Sn3TiO8 (Pmm2, No. 25); HSE06; calculated band gap 3.49 eV
Mn7MoAs4 (P4mm, No. 99); r2SCAN; volume 15.1 Å³ per atom
Mg2Ag7Ga3 (P-3m1); r2SCAN; density 8.25 g/cm³; energy above competing phases 22 meV/atom; cohesive energy 2.74 eV/atom; states at Fermi level 0.23 per eV per atom
ZnCu4Th (F-43m, No. 216), (100)-oriented surface; r2SCAN; surface energy 1.65 J/m²
Ga6Co4K (Cmmm, No. 65); r2SCAN; volume 17.1 Å³ per atom
Sc3Hf2Si3 (P63/mcm); r2SCAN; density 6.24 g/cm³; energy above competing phases 53 meV/atom; cohesive energy 5.63 eV/atom; states at Fermi level 0.77 per eV per atom
Sc14Se6S15 (P2_1/m, No. 11); r2SCAN+rVV10; formation energy -2.10 eV per atom
Cr2PtO6 (P4_2/mnm, No. 136); r2SCAN; formation energy -1.67 eV per atom
Li4O3H2 (I4/mmm, No. 139), (001)-oriented surface; r2SCAN+rVV10; semilocal ionisation energy 4.45 eV; semilocal electron affinity -0.07 eV
MnC2H3PO6·2H2O (P21/c); r2SCAN+U+rVV10; volume 8.7 Å³ per atom; vs experiment: volume 8.90 Å³/atom (130 K, diffraction)
Gd3MgHO5 (Cmc21), (221) surface; r2SCAN; surface energy 1.16 J/m²
VMn4S5 (I4/m, No. 87), neutral vacant vanadium site, under vanadium-rich conditions; r2SCAN+rVV10; formation energy 2.13 eV
Sn9Ti3O16 (C222, No. 21); r2SCAN; bulk modulus 71 GPa
Zr2PdN3 (P2_1/m, No. 11), (10-3)-oriented surface; r2SCAN; work function 5.01 eV
Sn8Zn8Cu15KS32 (P-4, No. 81); r2SCANh; volume 20.3 Å³ per atom
YNdN2 (Pna2_1, No. 33), neutral vacant N site, under nitrogen-rich conditions; r2SCAN; formation energy 3.64 eV
Hf2ZnN3 (R3m, No. 160), neutral vacant Zn site; r2SCAN; change of the net moment by a vacancy 0.00 μB
rock-salt CaTe (Fm-3m), compare: elements; RPBE; volume in RPBE 34.10 Å³ per atom; formation energy in RPBE -1.624 eV per atom; vs experiment: volume 31.93 Å³/atom (diffraction), formation enthalpy -65 kcal/mol, or -1.41 eV/atom (NaCl type, 298 K)
Zn3Bi2S6 (I-43m, No. 217); HSE06; calculated least direct gap 3.31 eV; calculated band gap with spin-orbit coupling 2.87 eV
SnGe25Si14 (P-4), (100) surface; r2SCAN; surface energy 1.26 J/m²
ordered Hg0.75Zn0.25S (P-43m, No. 215); a fit to the RPA's screening (on r2SCAN's bands); inverse range of the screening 1.22 Å⁻¹
Os10Ta3Hf2Sc5 (I4/mmm, No. 139); r2SCAN; density 15.40 g/cm³; energy above competing phases -2 meV/atom; cohesive energy 7.52 eV/atom; states at Fermi level 0.23 per eV per atom
Sr9Tl10O14 (C2/m, No. 12); r2SCAN; bulk modulus 33 GPa
CaCdInOHS3 (R-3m, No. 166), (0001)-oriented surface, against: water; r2SCAN+rVV10; semilocal ionisation energy 7.05 eV; semilocal electron affinity 5.51 eV